DFT results

We ran DFT (LDA) on Zr₂Cu₂GeSiAs₂ [P4̄m2] and found that its density of states within about 0.2 eV of the Fermi level is 0.177 states/eV per atom.
When NOCl [P21/c] (at 4 GPa) is calculated with HSE12, the theoretical smallest direct gap is 2.989 eV.
When ScSH [P6̄m2] is calculated with hybrid DFT (HSE06), the theoretical smallest direct gap is 1.706 eV.
We ran DFT (r2SCAN) on K2NiF4-type Ba2RuO4 [I4/mmm] and found that its volume is 15.1 Å³/atom.
When W₂Ru₆AlGa₃ intermetallic [I4mm] is calculated with DFT (PBEsol), the density of states within about 0.4 eV of the Fermi level is 0.568 states/eV per atom and the highest zone-centre vibration of the computed cell is 322.3 cm⁻¹.
When Ti₂InZn intermetallic [P4/mmm] is calculated with DFT (PBEsol), the volume is 16.6 Å³/atom.
When KTlCu2Br4 [I222] is calculated with DFT (PBEsol), the bulk modulus is 13 GPa.
When gold boride (AuB₄) [R3̄m] is calculated with DFT (PBEsol), the resistivity times mean free path, ρλ (along c) is 13.04 10⁻¹⁶ Ω m².
We ran DFT (r2SCAN) on La3YSc4S12 [Pm] (remark: without LO-TO splitting) and found that its highest zone-center phonon frequency is 359 cm-1.
We ran LDA+SOC on tantalum niobium carbide (Ta₅NbC₄) [P4/m] and found that its density of states within about 0.2 eV of the Fermi level is 0.419 states/eV per atom.
We ran EAM (force field) on Pd₄AuCu intermetallic [P4/mmm] and found that its elastic constant C44 is 65.58 GPa, its Poisson's ratio (Hill average) is 0.387, its longitudinal speed of sound in a polycrystal is 4.212 km/s, its transverse speed of sound in a polycrystal is 1.806 km/s and its elastic Debye temperature is 248.1 K.
When scandium niobium tin germanide (Sc₄Nb₄Sn₃Ge) [I4mm] is calculated with DFT (PBEsol), the formation energy is -0.52 eV/atom.
We ran optPBE-vdW on BaZn3Al [I4mm] and found that its formation energy is -0.26 eV/atom.
When rhombohedral BaBiO3 [R-3] (+1.6% uniaxial strain along [0001]) is calculated with M06-SX, the theoretical smallest direct gap is 2.566 eV, the energy relative to the unstrained cell is 1.610 meV/atom and the uniaxial stress, positive in tension is 2.081 GPa.
We ran DSH on cesium lithium zinc oxide (CsLiZnO₂) [I4̄m2] and found that its theoretical band gap is 5.74 eV.
When YFeSi [P4/nmm] is calculated with DFT (r2SCAN), the density is 5.446 g/cm³, the mean distance to the nearest neighbour is 2.495 Å, the lattice constant a is 4.039 Å, the lattice constant c is 6.462 Å and the mean distance from the Fe site to its 4 nearest neighbours is 2.316 Å. In experiments on it, c = 6.8 Å (powder).
We ran HSEsol on TaWMoRh intermetallic [P4mm] and found that its density of states within about 0.2 eV of the Fermi level is 0.699 states/eV per atom and its mean Fermi velocity is 4.216 10⁵ m/s.
We ran DFT (PBEsol) on WAlO4 [C2/m] (-2% biaxial strain in the (001) plane) and found that its energy relative to the unstrained cell is 10.11 meV/atom and its mean in-plane stress, positive in tension is -8.222 GPa.
When lithium ruthenium bromide (LiRuBr₄) [I4̄] is calculated with DFT (r2SCAN) (remark: doubtful: a missing or small moment may come from starting with too little spin, or none), the largest spin moment on one atom is 0.761 μB.
When potassium cadmium arsenide (KCdAs) [P4/nmm] is calculated with DFT (r2SCAN), the theoretical smallest direct gap is 0.662 eV.
When GdLaON [P2/m] is calculated with DFT (r2SCAN) (remark: doubtful: the cell and its end members may not have kept one structure), the energy of mixing from GdLaO2 and GdLaN2 in the R-3m structure is -54.43 meV/atom.
We ran hybrid DFT (HSE06) on potassium zinc gold selenide (KZnAuSe₂) [Cmme] (remark: doubtful) and found that its hole mass (harmonic mean over directions) is 0.407 m_e.
When niobium telluride (Nb₃Te₂) [I4/mmm] ((001) biaxial strain, ε = +2%) is calculated with r2SCAN+D3(BJ) (remark: doubtful), the energy relative to the unstrained cell is 14.76 meV/atom.
We ran r2SCAN0 on scandium yttrium nitride (Sc₅YN₆) [P2/m] and found that its theoretical band gap is 1.87 eV.